Computed values

formula  symmetry  system  theory  result  measured
BaZnO2  P3_121, #152  uniaxial [0001] strain of +1%  HSE  calculated bandgap 3.93 eV  -
Nb5Si3  I4/mcm, #140  -  HSE  average volume per atom 15.9 A^3/atom  volume = 15.91 Å³/atom (diffraction)